Calculated properties

According to HSE06@PBE, HfSnSi2O8 (I-4m2, tetragonal) has a calculated smallest direct gap of 4.401 eV. At the GW (G₀W₀@PBE) level, Ca2Cl3Br (P3m1, trigonal) (remark: doubtful: differences from other cells or methods may come from unequal k-meshes, smearings or other settings) shows a calculated smallest direct gap of 7.759 eV. At the PBEsol0 level, Zn5S2Se2Te (I-4m2, tetragonal) (+3% uniaxial strain along [001]) shows a calculated smallest direct gap of 2.597 eV. At the HSE06@PBE level, PbMgSe2 (P3m1, trigonal) shows a calculated smallest direct gap of 2.137 eV. At the HSE06@PBE level, LaZrNO2 (Pmma, orthorhombic) (at 10 GPa) shows a calculated smallest direct gap of 2.563 eV. As measured, LaZrNO2 (Pnma) at ambient pressure has a band gap of 2.8 eV. According to HSE06@PBE, InAlGa2S6 (Cm, monoclinic) (-1.5% uniaxial strain along [010]) has a calculated smallest direct gap of 2.631 eV. According to GGA-PBEsol, lead zirconium oxide (Amm2, orthorhombic) (at 3 GPa) has a calculated smallest direct gap of 2.821 eV. According to PBE+D3(BJ), α-PbO (P4/nmm) has a calculated smallest direct gap of 2.209 eV. In experiments on it, the smallest direct gap is 2.84 eV (300 K, optical absorption). According to HSE06@PBE, Al3GaO6 (Cm, monoclinic) (-1.5% biaxial strain in the (010) plane) has a calculated smallest direct gap of 6.128 eV. As measured, Al3GaO6 (alloy, R-3c) has a band gap of 7.88 eV (film, XPS energy-loss onset). At the HSE06@PBE level, InAl2N3 (Cm, monoclinic) shows a calculated smallest direct gap of 2.913 eV. According to LDA+SOC, AlN (Fm-3m) has a calculated smallest direct gap of 5.732 eV. In the lab, AlN (F-43m) shows a smallest direct gap of 5.93 eV (film, spectroscopic ellipsometry). At the HSE06 hybrid DFT level, Ag3NbS4 (P-43m, cubic) shows a calculated smallest direct gap of 2.822 eV.